First-principles data

tetragonal Ag2MgO4 (I4_1/amd), temperature: 300, mass of: Ag, mass: 63.5; Boltzmann equation in the hybrid HSE06, with Ag's mass set to 63.5; HSE06 Boltzmann-transport mean phonon thermal conductivity at 300 K with mass substitution on one element: 24.94 W/m-K; κL along the highest-κL direction with one element's mass modified (BTE, HSE06, 300 K): 34.88 W/m-K; phonon thermal conductivity κph in the lowest-κ direction at 300 K, from the Boltzmann equation with the HSE06 hybrid functional and a modified mass for one element: 5.08 W/m-K; κL,max/κL,min at 300 K (HSE06 phonon BTE, mass of one element altered): 6.87; directionally averaged lattice thermal conductivity of the isotopically pure crystal at 300 K from the Boltzmann transport equation using HSE06, with an altered atomic mass for one element: 25.27 W/m-K; average fractional linewidth Γ/ω at T = 300 K from the HSE06 phonon BTE with a fictitious mass for one atomic species: 1.08 %
monoclinic BaSrMgO3 (C2/c), wavelength: 213, thickness: 1200, diameter: 40, bias: 3, gap: HSE06, bands: semilocal; AMSET (on r²SCAN's bands); electron drift mobility in the photodiode: 37.7 cm²/(V s); hole mobility in the photodiode: 2.1 cm²/(V s)
orthorhombic BaPtAs2 (Cmcm); r²SCAN+rVV10; atomic volume: 23.1 Å³/atom
tetragonal germania (P4_2/mnm), temperature: 300, grain: 20; Boltzmann equation in PET-MAD, on a structure that the potential relaxed and DFT didn't; wave-like tunneling fraction of κL at 300 K from the Boltzmann transport equation with a machine learning potential: 0.69 %; fractional four-phonon scattering rate Γ4/Γ_tot of heat-carrying phonons at 300 K from the Boltzmann transport equation (BTE) using an ML interatomic potential: 2.8 %; phonon mean-free-path at a normalised accumulated thermal conductivity of 0.5 at 300 K (Peierls–Boltzmann equation, ML interatomic potential): 53.6 nm; aa component of the lattice thermal conductivity tensor at 300 K (phonon Boltzmann equation, ML interatomic potential): 37.14 W/m-K; lattice thermal conductivity κb at 300 K from BTE calculations with an ML potential: 37.14 W/m-K; c-axis lattice thermal conductivity at 300 K from the Boltzmann transport equation with a machine-learned potential: 58.27 W/m-K; vs measured: GeO2 (P42/mnm): thermal conductivity = 52.9 W/(m K) (film, 1100 nm, along c, 300 K, time-domain thermoreflectance)
tetragonal K2La2Ti3O10 (I4/mmm); r²SCAN; shear modulus: 60 GPa; Young modulus: 154 GPa
monoclinic Na2AlRhO4 (C2/m); Boltzmann equation in r²SCAN; Wigner coherence term as a fraction of the total lattice thermal conductivity at 300 K (r2SCAN, Boltzmann transport): 1.78 %; r2SCAN anisotropy ratio (max/min) of the lattice thermal conductivity κL at 300 K: 2.96; lowest directional κL at 300 K (r2SCAN): 8.25 W/m-K; mean fractional phonon linewidth ⟨Γ/ω⟩ at T = 300 K from r²SCAN: 1.1 %; direction-averaged lattice contribution to the thermal conductivity at 300 K from Boltzmann transport theory at the r2SCAN level: 16.96 W/m-K
MgHgZn2S4 (I-4); HSE06; computed bandgap energy: 2.60 eV
Pd5Ga3 (Pbam); r²SCAN; ΔHf: -0.64 eV per atom
trigonal LaGeSbO6 (P312); DD-RSH-CAM with spin-orbit coupling; computed bandgap energy: 7.09 eV
orthorhombic AgHgSI (P2_12_12_1); Boltzmann equation in r²SCAN; r2SCAN BTE mode-averaged phonon linewidth normalized by frequency at 300 K: 9.97 %
K3Hg4F12 (Pm); r²SCAN+rVV10; shear modulus: 12 GPa; Young modulus: 32 GPa
Nb3Te2 (I4/mmm); r²SCAN+rVV10, harmonic; ω_min at cell-doubling q-points (r2SCAN, negative if imaginary): 15 1/cm; highest q = 0 phonon frequency from the analytic part of the r2SCAN dynamical matrix: 269 1/cm; lowest Γ-point optical phonon frequency (r2SCAN, negative if imaginary): 50 1/cm; r2SCAN phonon frequency averaged over all modes: 150 1/cm; r2SCAN zero-point vibrational energy: 27.8 meV atom⁻¹; r2SCAN ratio of the top to the bottom of the first phonon gap (1 if gapless): 1.11
ilmenite-type MgGeO3 (R-3); r²SCAN+U; shear modulus: 108 GPa; Young modulus: 271 GPa
tetragonal Ba4In2Te2Se5 (P4/mbm); r²SCAN+rVV10; shear modulus: 18 GPa; Young modulus: 46 GPa
monoclinic NiCrO4·H2O (C2/c); r²SCAN+U; atomic volume: 10.5 Å³/atom
Zn3Al2Te6 (C2), (11-1) surface; r²SCAN+rVV10; surface energy σ: 0.54 J m⁻²
trigonal InSiS3 (P-31m), gap: HSE06, wavelength: 589, thickness: 500; r²SCAN with independent particles and HSE06's gap, at 589 nm; refractive index n at 589 nm (below the direct band gap): 2.48; birefringence at 589 nm (if below the direct band gap): 0.332
rhombohedral Fe2Co2Al (R-3m); r²SCAN; atomic volume: 11.6 Å³/atom
cubic Rh7Sn (Fm-3m); the Boltzmann equation for a metal (r²SCAN, scaled by Ziman's formula, with PBEsol's spin-orbit correction); ρph(77 K) from Ziman's formula (r2SCAN, with any SOC correction): 1.52 uOhm cm
orthorhombic zinc germanate (Imma); r²SCAN+U; net magnetization: 0.00 μB/atom
Ca3TeSe2 (Immm); r²SCAN+rVV10; net magnetization: 0.00 μB/atom
monoclinic Ni2Co(PO4)2 (P2_1/c); derived from displacements and Berry phases for the dielectric response (r²SCAN+U); mean polar phonon frequency: 325 1/cm
orthorhombic Tb2Os2Al (Immm); r²SCAN; shear modulus: 38 GPa; Young modulus: 104 GPa
rhombohedral Ti4MoC4N (R-3m); r²SCAN+rVV10, for the best-conducting or the mean polarisation (remark: above a zero of ε1 at 1.64 eV that is too damped to count); lowest plasmon energy (best-conducting or mean polarization): 12.66 eV
spinel cadmium chromite (Fd-3m); r²SCAN; bulk modulus B0: 186 GPa
monoclinic Fe5B2(42-1) slab (C2/c); r²SCAN; surface energy σ: 2.64 J m⁻²
orthorhombic Ti5P3 (Pnma); G0W0 from r²SCAN; hot-electron lifetime at 2 eV (G0W0): 4.2 fs; electron IMFP at 2 eV (G0W0): 0.5 nm; electron IMFP at 5 eV (G0W0): 0.2 nm; inelastic lifetime τ of 2 eV holes in the G0W0 approximation: 3.7 fs; hole IMFP at 2 eV (G0W0): 0.5 nm
hexagonal Mg2ZnAl3 (P6_3/mmc); r²SCAN; minimum over directions of the r2SCAN phonon-limited resistivity ρ at 300 K: 9.44 uOhm cm; r2SCAN electrical resistivity anisotropy ratio (max/min): 1.60; ρph(77 K) from Ziman's formula with r2SCAN: 1.51 uOhm cm; phonon-limited (1/ρ)(dρ/dT) at T = 300 K: 0.375 % per K; Drude relaxation time at 300 K (r2SCAN): 9.9 fs; plasma energy ħω_p (r2SCAN): 6.78 eV
tetragonal ZrNbN (P4/nmm); r²SCAN; width of the hyperbolic energy window: 0.00 eV; chroma in the L*a*b* color space: 16; lightness in CIE L*a*b* colour space: 77.8; a*: 5; b*: 15; lowest principal plasma energy: 4.10 eV
orthorhombic TiCoNi2 (Amm2); r²SCAN; ΔHf: -0.34 eV per atom
fergusonite yttrium niobate (C2/c); r²SCAN; ΔHf: -3.46 eV per atom
cubic LiPdAl2 (Fm-3m); r²SCAN; absorption length at 30.4 nm (TDDFT): 26.2 nm; absorption length at 58.4 nm (TDDFT): 27.2 nm; reflectivity at 30.4 nm (TDDFT): 0.40 %; reflectivity at 58.4 nm (TDDFT): 4.67 %